According to DFT-r2SCAN, orthorhombic PdNi₃ (Cmmm) (uniaxial strain ε = +1% along [001]) has a N(E) within ~0.2 eV of E_F of 0.854 states/eV per atom, a spin polarization near E_F of -64.96 % and a largest local spin magnetic moment μ_spin of 0.897 μB.
At the DFT-PBE level, trigonal GaAlN₂ (P3m1) shows a hole conductivity effective mass (directional harmonic mean) of 0.707 m_e.
At the rev-vdW-DF2 level, orthorhombic CuGaO₂ (Cmc2₁) shows an atomic volume of 12.1 Å³ per atom. Experimentally, CuGaO2 (R-3m) has a volume of 11.32 Å³/atom (diffraction).
According to MS2, ZrGeO4 (P-4m2) has a calculated energy band gap of 1.31 eV.
According to rigid-ion Morse (force field), trigonal GeSiO₄ (P321) (biaxial ε_∥ = +1%, (0001) plane) has a strain energy per atom of 1.592 meV/atom and a half-trace of the in-plane stress tensor (compression negative) of 1.325 GPa.
At the DFT-PBE level, a sheet of HgGeSe2 (remark: doubtful: the gap is so narrow that the bands may be crossed or inverted) shows a calculated smallest valence-to-conduction band gap at the same k-point of 0.227 eV.
At the DFT-PBEsol level, orthorhombic MgCdHg₃Te₅ (Imm2) (remark: without LO-TO splitting) shows a highest Γ-point phonon frequency of 258 1/cm.
According to PBE+D3(BJ), HAsTe3 (R-3) has an a of 7.156 angstrom, a c-axis lattice parameter of 15.30 angstrom, a density ρ of 6.736 g/cm^3, a ⟨d_NN⟩ of 2.381 angstrom, a distance from arsenic to the closest atom in its first coordination shell of 2.878 angstrom and a maximum distance from As to its first-shell neighbors of 2.936 angstrom.
According to DFT-PBEsol, rhombohedral K₂BiPb₃ (R3̄m) has a calculated energy band gap of 0.00 eV.
According to DFT-PBE, tetragonal Pt₂CuAl (P4/mmm) (uniaxial strain ε = +3% along [110]) has a calculated energy band gap of 0.00 eV.
According to DFT-PBE, HfGeSi (F222) (remark: doubtful: it includes the strain energy of another functional's geometry) has a formation energy of -0.44 eV atom⁻¹.
At the MACE-MPA-0 (machine-learned potential) level, trigonal CuRhAl (P3m1) shows a lowest zone-centre optic mode frequency (negative when imaginary) of 90.57 1/cm.